1. K2SnO3 (Pnma): DFT (r2SCAN) volume per atom 17.4 A^3/atom; vs lab value: volume 17.66 Å³/atom (diffraction)
2. CsBaBr3 (R3c): r2SCAN+rVV10 volume per atom 45.4 A^3/atom
3. Ga4AlAs5 (I-4): r2SCAN+rVV10 volume per atom 22.5 A^3/atom
4. ZrCuSn (Pnma): DFT (r2SCAN) volume per atom 18.6 A^3/atom
5. FeSi2 (Fm-3m): DFT-PBE volume per atom 13.0 A^3/atom; vs lab value: FeSi2 (P4/mmm): volume 12.88 Å³/atom (diffraction)
6. YSc4CO4 (I4/m): DFT (r2SCAN) volume per atom 12.0 A^3/atom
7. NdTmSiO5 (C2/c): DFT (r2SCAN) volume per atom 13.7 A^3/atom
8. IrGe (Pnma): DFT (r2SCAN) volume per atom 15.6 A^3/atom; vs lab value: volume 15.37 Å³/atom (diffraction)
9. 3R-CuAlO2: r2SCAN+rVV10 volume per atom 9.8 A^3/atom; vs lab value: volume 10.04 Å³/atom (diffraction)
10. PbMg2I6 (P-3m1): r2SCAN+rVV10 volume per atom 41.5 A^3/atom
11. PbHfO4 (I4_1/a): r2SCAN+rVV10 volume per atom 11.9 A^3/atom
12. BaCaPt (I4/mmm): DFT-PBE volume per atom 31.6 A^3/atom
13. CsSiN2H (Cmce): r2SCAN+rVV10 volume per atom 15.3 A^3/atom
14. CeCuAs2 (P4/nmm): r2SCAN+rVV10 volume per atom 19.4 A^3/atom
15. Ba2ThC6 (P2_1/c): r2SCAN+rVV10 volume per atom 19.8 A^3/atom
16. LuBi2O4Cl (P4/mmm): DFT (r2SCAN) volume per atom 16.5 A^3/atom; vs lab value: volume 16.18 Å³/atom (diffraction)
17. KAcSiSe4 (P2_1): r2SCAN+rVV10 volume per atom 29.6 A^3/atom
18. ZnSnV2O8 (C2/m): DFT (r2SCAN) volume per atom 12.6 A^3/atom
19. AcS (P6_3/mmc): r2SCAN+rVV10 volume per atom 28.8 A^3/atom
20. Lu4Pd3 (I-43d): DFT (r2SCAN) volume per atom 22.2 A^3/atom
21. KLaSiSe4 (P2_1): r2SCAN+rVV10 volume per atom 28.7 A^3/atom
22. Hf2Ge3Sb (P21/m): DFT (r2SCAN) volume per atom 19.8 A^3/atom
23. LiNb3O4 (P-4m2): DFT (r2SCAN) volume per atom 10.6 A^3/atom
24. YPdAl2 (Cmcm): DFT (r2SCAN) volume per atom 19.0 A^3/atom
25. SrMgNi4 (F-43m): DFT (r2SCAN) volume per atom 14.8 A^3/atom
26. Pt5Si2 (I4/mmm): DFT (r2SCAN) volume per atom 15.4 A^3/atom
27. Hg2Zr5N4 (P-3m1): DFT (r2SCAN) volume per atom 14.8 A^3/atom
28. Na4Pt2B (I4/mmm): DFT (r2SCAN) volume per atom 27.1 A^3/atom
29. CsAu3Sn4 (P-3m1): DFT (r2SCAN) volume per atom 28.6 A^3/atom
30. Sb2Se2S (R-3m): r2SCAN+rVV10 volume per atom 26.2 A^3/atom
31. Ba2HgTeO6 (R-3): r2SCAN+rVV10 volume per atom 15.0 A^3/atom
32. Mg2Ni3P (R-3m): DFT (r2SCAN) volume per atom 12.6 A^3/atom